Ge2O8SiSn (Pm) | GGA-PBEsol | mean atomic volume 10 Å^3/atom
ordered Sn0.875Si0.125 (P3m1), +1.5% biaxial strain in the (0001) plane | GGA-PBEsol | mean atomic volume 34 Å^3/atom
ordered TiSi0.5Ge0.5 (C2/m) | r²SCAN | mean atomic volume 15 Å^3/atom
wurtzite AsGa (P63mc) | LDA | mean atomic volume 22 Å^3/atom [expt.: AsGa (F-43m): volume = 22.59 Å³/atom (diffraction)]
InTe (P63/mmc) | LDA | mean atomic volume 33 Å^3/atom [expt.: InTe (Fm-3m): volume = 29.22 Å³/atom (diffraction)]
PbSeSnTe (P4/mmm) | vdW-DF2 | mean atomic volume 36 Å^3/atom
Al2In (Immm) | PET-MAD-S 1.6 (machine-learned potential) | mean atomic volume 19 Å^3/atom
Cr6ErSi6 (Cmcm) | GGA-PBE | mean atomic volume 13 Å^3/atom
ordered Cd0.5Zn0.5Te (R3m), -1% uniaxial strain along [11-20] | bond-order (force field) | mean atomic volume 31 Å^3/atom
C2N3Nb3Ru2 (Amm2) | LAK | mean atomic volume 11 Å^3/atom
nevskite (BiSe), -0.8% biaxial strain in the (0001) plane | LDA | mean atomic volume 28 Å^3/atom [expt.: unstrained BiSe (Fm-3m): volume = 26.87 Å³/atom (diffraction)]
Ba2CaS6W (I4/m), +1% biaxial strain in the (100) plane | vdW-DF2 | mean atomic volume 27 Å^3/atom